First-principles data

[r2SCAN meta-GGA] Li2BeH4 (I-42d): volume = 8.6 Å³/atom; vs observed: Li2BeH4 (P21/c): volume = 8.76 Å³/atom (293 K, diffraction)
[r2SCAN meta-GGA] rhombohedral K4H3(BH4) (R3m): electronic permittivity by r2SCAN = 2.51
[HSE06 hybrid DFT] rhombohedral CaHfO3 (R3c): formation energy = -3.45 eV/atom; vs observed: CaHfO3 (Pnma): formation enthalpy = -433 kcal/mol (298 K)
[r²SCAN+rVV10] Eu2Pt2O7 (Fd-3m): volume = 12.3 Å³/atom
[HSE06 hybrid DFT] orthorhombic K2RhO2 (Immm): band gap by HSE06 = 1.66 eV
[HSE06 hybrid DFT] ScCdSbTe (P3m1): net magnetic moment = 0.00 μB/atom
[r2SCAN meta-GGA] LiPaO3 (Pnma): formation energy = -3.36 eV/atom
[r²SCAN+rVV10] monoclinic Fe2OI4 (C2/m): largest atomic moment = 3.19 μB, magnetisation = 0.00 T, lead of parallel spins over the best other order = -336 meV per magnetic atom
[r²SCAN+rVV10] Cu2MgSiSe4 (Pmn21): formation energy = -0.63 eV/atom
[r2SCAN meta-GGA] hexagonal U2Ni3Si (P6_3/mmc): largest atomic moment = 1.50 μB, magnetisation = 0.00 T, size of the spin polarisation at Fermi level = 0.0 %, lead of parallel spins over the best other order = -16 meV per magnetic atom
[HSEsol] MgGa2Te4 (I-4): volume = 31.5 Å³/atom
[r2SCAN meta-GGA] FeOsTe4 (P2/m): volume = 22.3 Å³/atom
[r²SCAN+rVV10] trigonal BiTiSbO6 (P312): formation energy = -2.15 eV/atom
[r²SCAN+rVV10] TlBiCdTe3 (R3m): bulk modulus = 36 GPa
[HSE06 hybrid DFT] trigonal RbNaCdSe2 (P3m1): computed least direct gap = 1.61 eV
[r2SCAN meta-GGA] Cs2CrVF6 (I4/mmm): density = 4.92 g/cm³, energy above competing phases = 73 meV/atom, cohesive energy = 4.44 eV/atom